DFT results

[revTPSS] CuCd(SeO3)2 (P21/c): formation energy = -0.80 eV/atom
[PET-OMAD, Reuss's bound at 300 K, on a structure that the potential relaxed and DFT didn't] C15 TaV2 (Fd-3m): bulk modulus = 174 GPa; vs measured: bulk modulus 194 GPa (C15, 298 K)
[vdW-DF3-opt2] face-centered cubic Pb: longitudinal speed of sound = 2.32 km/s, transverse speed of sound = 1.04 km/s, Debye temperature = 109 K; vs measured: longitudinal speed of sound 2.2 km/s (isotropic), transverse speed of sound 700 m/s (293 K), Debye temperature 88 K (fcc, 298 K)
[HSE06 hybrid DFT] Ba6SbB3S12 (P21/c): lattice constant a = 13.009 Å, lattice constant b = 21.180 Å, lattice constant c = 8.523 Å, cell angle β = 102.16 degrees
[r2SCAN meta-GGA] beta-CdP2 (P43212): volume = 23.4 Å³/atom; vs measured: volume 23.04 Å³/atom (diffraction)
[r2SCAN+rVV10] ReO3-type ScF3: bulk modulus = 100 GPa; vs measured: bulk modulus 60 GPa (powder, high-pressure diffraction in silicone oil)
[r2SCAN0] ThOS (P4/nmm), using the r²SCAN-relaxed structure: calculated band gap = 3.03 eV; vs measured: band gap 2.22 eV (single crystal, single-crystal optical absorption)
[LAK] triclinic CuWO4 (P-1): isotropic shear modulus = 54.6 GPa, isotropic Young's modulus = 141 GPa, isotropic Poisson's ratio = 0.293, elastic constant C11 = 185 GPa, elastic constant C12 = 103 GPa, elastic constant C13 = 106 GPa
[PBE+U] zircon-type GdVO4: isotropic shear modulus = 44.9 GPa, isotropic Young's modulus = 120 GPa, isotropic Poisson's ratio = 0.333, elastic constant C11 = 209 GPa, elastic constant C12 = 41.0 GPa, elastic constant C13 = 78.7 GPa
[AM05] γ-InSe (R3m) (remark: it relaxed far from the starting structure): volume = 46.1 Å³/atom
[vdW-DF2] cubic SiB6: volume = 10.4 Å³/atom; vs measured: volume 10.06 Å³/atom (diffraction)
[revPBE+D3] Ba2HgS5 (Pnma): lattice constant a = 12.163 Å, lattice constant b = 8.521 Å, lattice constant c = 8.274 Å; vs measured: a = 12.19, b = 8.677, c = 8.371 Å (293 K, diffraction, on the paper's own axes)
[PBE+D3] α-CaSiN2: lattice constant a = 5.097 Å, lattice constant b = 10.150 Å, lattice constant c = 14.815 Å; vs measured: a = 5.123, b = 10.207, c = 14.823 Å (150 K, X-ray diffraction, on the paper's own axes)
[SCAN] Ba6BiB3S12 (P21/c): volume = 25.8 Å³/atom; vs measured: volume 25.68 Å³/atom (293 K, diffraction)
[an optimally tuned hybrid with spin-orbit coupling] Cs2Hg3S4 (Ibam), on the r2SCAN+rVV10 structure: calculated band gap = 3.36 eV; vs measured: band gap 2.81 eV (direct)
[r2SCAN0] rock-salt CrN (Fm-3m): TO phonon at Γ = 446 cm⁻¹
[PBE0] defect chalcopyrite HgGa2S4 (I-4): lattice constant a = 5.592 Å, lattice constant c = 10.311 Å; vs measured: a = 5.507, c = 10.23 Å (tetragonal)
[BEEF-vdW] Mn3O4 (I41/amd) (remark: without LO-TO splitting): highest zone-center phonon frequency = 579 cm-1; vs measured: highest zone-centre phonon 660 cm⁻¹ (tetragonal spinel, single crystal, 300 K, Raman scattering)
[r2SCAN meta-GGA] anosovite-type Ta3N5 (remark: without LO-TO splitting): highest zone-center phonon frequency = 897 cm-1; vs measured: Ta3N5 (orthorhombic Ta3N5, Cmcm): highest zone-centre phonon 910 cm⁻¹ (film, 300 K, Raman spectroscopy)
[vdW-DF3-opt2] Ba5Ta4O15 (P-3m1): lattice constant a = 5.792 Å, lattice constant c = 11.808 Å; vs measured: a = 5.789, c = 11.82 Å (298 K, powder X-ray diffraction)
[revPBE] half-Heusler LiCdP (F-43m): lattice constant a = 6.182 Å; vs measured: a = 6.087 Å (MgAgAs type)
[r2SCANh] GdB6 (Pm-3m): formation energy = -0.48 eV/atom
[r2SCAN+D4] α-ZrSi: lattice constant a = 6.989 Å, lattice constant b = 3.786 Å, lattice constant c = 5.306 Å; vs measured: a = 6.968, b = 3.778, c = 5.291 Å (diffraction, on the paper's own axes)
[RPBE] CeCu2Si2 (I4/mmm): isotropic shear modulus = 70.7 GPa, isotropic Young's modulus = 173 GPa, isotropic Poisson's ratio = 0.224, elastic constant C11 = 194 GPa, elastic constant C12 = 43.2 GPa, elastic constant C13 = 72.5 GPa